First-principles data

| crystal | symmetry | system | theory | remark | result | expt. |
|---|---|---|---|---|---|---|
| monoclinic Mo9NiSi6 | Cm, No. 8 | - | r2SCAN+rVV10 | - | E_form -0.36 eV atom⁻¹ | - |
| monoclinic Li3Zn3ScTi5O16 | P2_1, No. 4 | - | hybrid DFT (HSE06) | - | net spin moment 0.00 μB/atom | - |
| tetragonal Zn2SeS | P-4m2, No. 115 | - | r2SCAN+rVV10, without spin-orbit coupling, over all directions | - | electron band mass 0.17 m0 | - |
| BiGaTe | Pnma | - | r2SCAN+rVV10 | - | net spin moment 0.00 μB/atom | - |
| chalcopyrite AgAlSe2 | I-42d | - | phonons at Γ and the response to a field (r2SCAN) | - | AMSET input static dielectric constant ε0 8.4; effective PO phonon energy ħω_PO 30 meV | - |
| monoclinic La2Rh2Zn | C2/c, No. 15 | - | r2SCAN+rVV10 | - | net spin moment 0.00 μB/atom | - |
| inverse spinel FeGa2O4 | Imma, No. 74 | start: HSE06 | DFT (HSE06) | - | Eg (HSE06 starting point for G₀W₀) 1.13 eV | - |
| trigonal MgMn2As2 | P-3m1, No. 164 | - | Boltzmann equation in r2SCAN | - | ratio of coherence conductivity κc to total lattice thermal conductivity κL at 300 K (BTE with the r2SCAN functional) 6.44 %; average phonon broadening relative to mode frequency at 300 K from the BTE with the r2SCAN functional 3.35 % | - |
| hexagonal aluminum monoselenide | P6_3/mmc, No. 194 | - | Boltzmann equation in r2SCAN+rVV10 | - | ratio of coherence conductivity κc to total lattice thermal conductivity κL at 300 K (BTE with the r2SCAN functional) 0.00 %; r2SCAN+rVV10 anisotropy ratio (max/min) of the lattice thermal conductivity at 300 K 17.7; lattice contribution to the thermal conductivity along the least conducting axis at 300 K, calculated by solving the BTE with the r²SCAN functional 1.99 W/m-K; mean fractional phonon linewidth ⟨Γ/ω⟩ at T = 300 K from vdW-corrected r²SCAN 0.6 %; directionally averaged lattice thermal conductivity κL at 300 K from the r2SCAN phonon BTE 24.10 W/m-K | - |
| rhombohedral Ca2Cu3Ga6 | R-3c, No. 167 | - | DFT (r2SCAN) | - | crystallographic density Dx 6.06 g cm⁻³; energy relative to competing phases 33 meV per atom; cohesive energy (E_coh) 3.35 eV atom⁻¹; D(EF) 0.31 per eV per atom | - |
| L12-ordered AgAu3 | - | start: r²SCAN | G₀W₀@r2SCAN | - | Z(EF) from r2SCAN-based G0W0 0.78; quasiparticle band narrowing at the Fermi energy (G₀W₀ on top of r²SCAN) -2 %; r2SCAN+G0W0 occupied QP bandwidth 9.49 eV | - |
| phoenicochroite (lead chromate oxide) | - | (001) slab, ISPIN = 1 | DFT (r2SCAN) | - | surface energy 0.33 J/m² | - |
| monoclinic Ni2V8O15 | C2/c, No. 15 | - | r2SCAN+U | - | net spin moment 0.40 μB/atom | - |
| Ag2InGaTe2Se2 | C2 | - | hybrid DFT (HSE06) | - | computed lowest direct bandgap 1.15 eV | - |
| monoclinic Mn3Pt7 | C2/m, No. 12 | - | DFT (r2SCAN) | - | shear modulus 85 GPa; Young's modulus E 224 GPa | - |
| orthorhombic HoNiC2 | Amm2, No. 38 | - | DFT (r2SCAN) | - | middle principal plasma frequency normalised by the highest 0.54; planar-surface αs 57 %; light transmittance τv of a layer of thickness 200 nm under daylight illumination 0.00 %; plasmonic FOM (−Re ε/Im ε) at 555 nm 0.00; R(555 nm) 40 %; ΔR between polarizations at 555 nm 26 points | - |
| tetragonal Ag2MgSiSe4 | I-42m, No. 121 | - | hybrid DFT (HSE06) | - | computed lowest direct bandgap 1.86 eV | - |
| trigonal Ca2YbO3 | P-3m1, No. 164 | (10-11) slab | DFT (r2SCAN) | - | surface energy 0.94 J/m² | - |
| c-boron phosphide | - | - | Boltzmann equation in r2SCAN | - | ratio of coherence conductivity κc to total lattice thermal conductivity κL at 300 K (BTE with the r2SCAN functional) 0.11 %; ratio of κL in the most conductive direction to that in the least conductive at 300 K (Boltzmann transport, r²SCAN) 1.00; lattice contribution to the thermal conductivity along the least conducting axis at 300 K, calculated by solving the BTE with the r²SCAN functional 470.27 W/m-K; average phonon broadening relative to mode frequency at 300 K from the BTE with the r2SCAN functional 0.15 %; average lattice thermal conductivity at 300 K (r2SCAN) 470.3 W/m-K | thermal conductivity 350 W/(m K) (300 K) |
| orthorhombic AgZnGaSe3 | C222_1, No. 20 | temperature: 300 | DFT (r2SCAN) | - | lattice thermal conductivity along the c axis at 300 K (BTE, r2SCAN) 1.74 W/m-K | - |
| hawleyite (cadmium sulphide) | - | - | r2SCAN+rVV10 | - | net spin moment 0.00 μB/atom | - |
| TlThF5 | P21/c | - | r2SCAN+rVV10 | - | net spin moment 0.00 μB/atom | - |
| cubic Pd2HfIn | Fm-3m, No. 225 | (111) slab | DFT (LDA) | - | work function φ 4.86 eV | - |
| orthorhombic SZO | Pnma, No. 62 | - | DFT (r2SCAN) | without LO-TO splitting | top zone-centre optical mode 787 cm-1 | - |